compound & space group & case & method & remark & result & experiment \\
\hline
alpha-Zr & P63/mmc & +1% biaxial strain in the (10-10) plane & MACE-MPA-0 (machine-learned potential) & - & lowest optical-branch frequency at the BZ center (negative for an imaginary mode) 63.82 cm⁻¹ & - \\
HgFeAl₄S₈ & F-43m & - & MACE-MPA-0 (machine-learned potential) & - & lowest optical-branch frequency at the BZ center (negative for an imaginary mode) 68.28 cm⁻¹ & - \\
cuprite (copper(I) oxide) & - & ε_[111] = +1.5%, uniaxial & MACE-MPA-0+D3(BJ) (machine-learned potential) & - & lowest optical-branch frequency at the BZ center (negative for an imaginary mode) 50.03 cm⁻¹ & - \\
PbSiN$_{2}$ & P3m1 & - & r2SCAN+rVV10 & - & lowest optical-branch frequency at the BZ center (negative for an imaginary mode) 127.2 cm⁻¹ & - \\
Cd$_{2}$Hg$_{2}$S$_{3}$Se & R3m & - & MACE-MPA-0 (machine-learned potential) & - & lowest optical-branch frequency at the BZ center (negative for an imaginary mode) 20.71 cm⁻¹ & - \\
InGaPAs & P3m1 & -1.6% biaxial strain in the (0001) plane & DFT-PBEsol & - & lowest optical-branch frequency at the BZ center (negative for an imaginary mode) 48.11 cm⁻¹ & - \\
TiS2 & P-3m1 & +3% biaxial strain in the (0001) plane & GFN1-xTB (tight binding) & doubtful: it relaxed to a cell whose proportions differ from the given one's by over 8% & lowest optical-branch frequency at the BZ center (negative for an imaginary mode) 206.5 cm⁻¹ & - \\
In2TeSe & R3m & - & PBE+D3(BJ) & - & lowest optical-branch frequency at the BZ center (negative for an imaginary mode) 34.38 cm⁻¹ & - \\
Sc$_{3}$AlO$_{6}$ & Cm & - & MACE-MPA-0+D3(BJ) (machine-learned potential) & - & lowest optical-branch frequency at the BZ center (negative for an imaginary mode) 104.4 cm⁻¹ & - \\
CuSbS$_{2}$ (copper antimony disulfide) & C2/c & - & PET-OMAD-S (machine-learned potential) & - & lowest optical-branch frequency at the BZ center (negative for an imaginary mode) -51.37 cm⁻¹ & - \\
cinnabar (mercuric sulfide) & P3$_{2}$21 & biaxially strained by -2.25% in the (10$\bar{1}$0) plane & PBE+D3(BJ) & - & lowest optical-branch frequency at the BZ center (negative for an imaginary mode) 35.31 cm⁻¹ & - \\
Sn5S3Se7 & Cm & - & PET-OMat-S+D3(BJ) (machine-learned potential) & - & lowest optical-branch frequency at the BZ center (negative for an imaginary mode) 35.70 cm⁻¹ & - \\
6H-silicon carbide & - & biaxially strained by +1% in the (0001) plane & DFT-PBE & - & lowest optical-branch frequency at the BZ center (negative for an imaginary mode) 140.9 cm⁻¹; mean clamped-ion dielectric constant 7.162; direction-averaged n(0) 2.676; signed birefringence (n$_{ε}$ − n$_{ω}$) 0.026 & unstrained SiC (6-layer polytype, P63mc): size of the birefringence 0.043 (at 589 nm, Thibault's sodium-light value); unstrained SiC (6H, P63mc): electronic permittivity 6.7 (300 K), refractive index 2.7 \\
AgCaLaTeO$_{6}$ & F$\bar{4}$3m & - & DFT-PBE & - & lowest optical-branch frequency at the BZ center (negative for an imaginary mode) -260.3 cm⁻¹ & - \\
NiAl (nickel monoaluminide) & R$\bar{3}$m & biaxially strained by +1.6% in the (0001) plane & EAM (force field) & - & lowest optical-branch frequency at the BZ center (negative for an imaginary mode) 195.4 cm⁻¹ & - \\
Pb$_{6}$CdZnSe$_{8}$ & P2/m & - & PET-OMAD-S (machine-learned potential) & - & lowest optical-branch frequency at the BZ center (negative for an imaginary mode) 21.33 cm⁻¹ & - \\
ordered ZnSe$_{0.5}$Te$_{0.5}$ & P3m1 & - & PW91 & - & lowest optical-branch frequency at the BZ center (negative for an imaginary mode) 43.05 cm⁻¹ & - \\
Ga$_{3}$SbAs$_{2}$ & P3m1 & - & PET-MAD-S 1.6 (machine-learned potential) & - & lowest optical-branch frequency at the BZ center (negative for an imaginary mode) 50.69 cm⁻¹ & - \\
LiRhAl$_{2}$ & Fm$\bar{3}$m & biaxially strained by +2% in the (001) plane & PET-OMat-S (machine-learned potential) & - & lowest optical-branch frequency at the BZ center (negative for an imaginary mode) 188.3 cm⁻¹ & - \\
MgAg & Cmcm & - & DFT-PBEsol & - & lowest optical-branch frequency at the BZ center (negative for an imaginary mode) 32.48 cm⁻¹ & - \\
InOF (indium oxyfluoride) & Fddd & [100], [010] shear strain component = +6.75% & DFT-PBEsol & - & lowest optical-branch frequency at the BZ center (negative for an imaginary mode) -47.75 cm⁻¹ & - \\
Rb$_{4}$HCl$_{3}$ & P4/mmm & biaxially strained by -1.5% in the (100) plane & DFT-PBEsol & - & lowest optical-branch frequency at the BZ center (negative for an imaginary mode) 25.53 cm⁻¹; mean clamped-ion dielectric constant 2.522; direction-averaged n(0) 1.588 & - \\
Y$_{2}$ScInN$_{4}$ & R3m & biaxially strained by -3% in the (0001) plane & DFT-PBEsol & - & lowest optical-branch frequency at the BZ center (negative for an imaginary mode) 95.55 cm⁻¹ & - \\
ErYGaCd & F$\bar{4}$3m & - & PET-OMat-S (machine-learned potential) & - & lowest optical-branch frequency at the BZ center (negative for an imaginary mode) 106.5 cm⁻¹ & - \\
ordered HgS$_{0.5}$Se$_{0.5}$ & R$\bar{3}$m & - & PET-OMAD-S (machine-learned potential) & - & lowest optical-branch frequency at the BZ center (negative for an imaginary mode) -93.51 cm⁻¹ & - \\
Mg$_{2}$CdZnO$_{4}$ & P3m1 & [1$\bar{1}$00], [0001] shear strain component = +2.25% & MACE-MPA-0 (machine-learned potential) & - & lowest optical-branch frequency at the BZ center (negative for an imaginary mode) 52.45 cm⁻¹ & - \\
layered perovskite Sr2MoO4 & I4/mmm & - & optB88-vdW & - & lowest optical-branch frequency at the BZ center (negative for an imaginary mode) 108.0 cm⁻¹ & - \\
ordered Ge$_{0.5}$Si$_{4.5}$C$_{2}$ & Cm & - & PET-MAD-S 1.6 (machine-learned potential) & - & lowest optical-branch frequency at the BZ center (negative for an imaginary mode) 140.0 cm⁻¹ & - \\
MgAl$_{2}$ & Fd$\bar{3}$m & +1.5% biaxial strain parallel to (001), zero out-of-plane strain & DFT-PBEsol & - & lowest optical-branch frequency at the BZ center (negative for an imaginary mode) 109.0 cm⁻¹ & - \\
AgInSe$_{2}$ (silver indium diselenide) & I4/mcm & - & PET-OMAD-S (machine-learned potential) & - & lowest optical-branch frequency at the BZ center (negative for an imaginary mode) -61.68 cm⁻¹ & - \\
beta-GaAlO$_{3}$ & C2/m & biaxially strained by +1.2% in the (010) plane & DFT-PBE & - & lowest optical-branch frequency at the BZ center (negative for an imaginary mode) 120.6 cm⁻¹ & - \\
Sb₂SSeTe & R3m, rhombohedral & ε_biax = -1.5% in the (0001) plane & PBE+D3(BJ) & - & lowest optical-branch frequency at the BZ center (negative for an imaginary mode) 49.39 cm⁻¹ & - \\